Compound & Symmetry & Method & Remark & Volume per atom [Å^3/atom] & measured \\
\hline
GeSb$_2$Te$_4$ & Cm & rev-vdW-DF2 & - & 31.7 & - \\
SmN & Fm$\bar{3}$m & r2SCAN & - & 16.1 & volume 16.08 Å³/atom (diffraction) \\
rock-salt NaBr & Fm-3m & PBEsol & - & 26.1 & volume 26.65 Å³/atom (305 K, diffraction) \\
Ta$_2$WB$_2$ & P4/mbm & PBEsol & - & 12.0 & - \\
CuAlSeS & P$\bar{4}$ & PBEsol & - & 19.6 & - \\
BaSrRhH$_5$ & Imm2 & PBEsol & - & 14.6 & - \\
CsBr$_2$ & I4/mmm & PBEsol & - & 43.0 & - \\
Mn$_3$Fe & I4/mmm & MEAM (force field) & - & 12.3 & - \\
ZrIrSb & P$\bar{4}$2m & HSE06 & - & 21.4 & - \\
Li$_2$Ba$_2$BiSb & Imma & PBEsol & - & 30.6 & - \\
Ni12Zn3Ge & Im-3m & MACE-MPA-0 (machine-learned potential) & - & 11.4 & - \\
MgNbRuAl & F$\bar{4}$3m & PET-MAD-S 1.6 (machine-learned potential) & - & 15.5 & - \\
Mg3Y3Zn2Al & P-62m & PBEsol & - & 22.4 & - \\
Co$_4$Ru$_2$NiPdCu$_6$ & Amm2 & PBEsol & - & 11.6 & - \\
Fe$_5$Ir$_4$ & I4/mmm & MACE-MPA-0 (machine-learned potential) & not the ground state & 13.1 & - \\
IrRh$_4$Al$_5$ & P4/mmm & SevenNet-l3i5 (machine-learned potential) & - & 13.7 & - \\
Y2NiAs2 & P63/mmc & r2SCAN+rVV10 & - & 20.4 & - \\
IrPTe & P2$_1$/c & PBEsol & - & 19.0 & - \\
Ag$_4$SiGeSe$_2$Te$_4$ & Cm & HSE06 & - & 29.0 & - \\
BiSb$_3$SeTe$_5$ & Pm & rev-vdW-DF2 & - & 32.3 & - \\
BeCd$_4$SSe$_4$ & R3m & r2SCAN & - & 25.8 & - \\
In2SnS & I-42d & r2SCAN+D3(BJ)-ATM & - & 30.6 & - \\
Mn$_2$GaGe & I4mm & MACE-MPA-0 (machine-learned potential) & - & 13.7 & - \\
V11Fe & Immm & PBEsol & - & 12.6 & - \\
HfZrTi$_2$As$_2$ & Cmcm & PBEsol & - & 17.0 & - \\
Y$_4$ScGa$_3$C$_4$O$_4$ & Pm & PBEsol & - & 13.8 & - \\
MnHgTe$_2$ & R$\bar{3}$m & PBEsol & - & 24.7 & - \\
CsCdBiBr$_6$ & P312 & HSE06 & - & 42.6 & - \\
LaHg$_2$ & P6/mmm & r2SCAN & - & 26.7 & volume 25.83 Å³/atom (diffraction) \\
LiCuIn4As2S4 & Pmn21 & PBEsol & - & 23.6 & - \\
Sr2B4SnPbS12 & P-1 & SevenNet-l3i5+D3(BJ) (machine-learned potential) & - & 22.4 & - \\
CuFeCoSnGe & Pmma & PET-OMat-S (machine-learned potential) & - & 14.4 & - \\